DFT results

* epsilon-FeSi in P213, +3% uniaxial strain along [110], other dimensions held: M06-SX calculated E_gap 2.03 eV; vs experiment: unstrained FeSi (cubic, P213): band gap 0.06 eV (single crystal, electrical resistivity)
* CO₂ phase III, +2.25% biaxial strain in the (010) plane: HSE06+D3 calculated E_gap 8.33 eV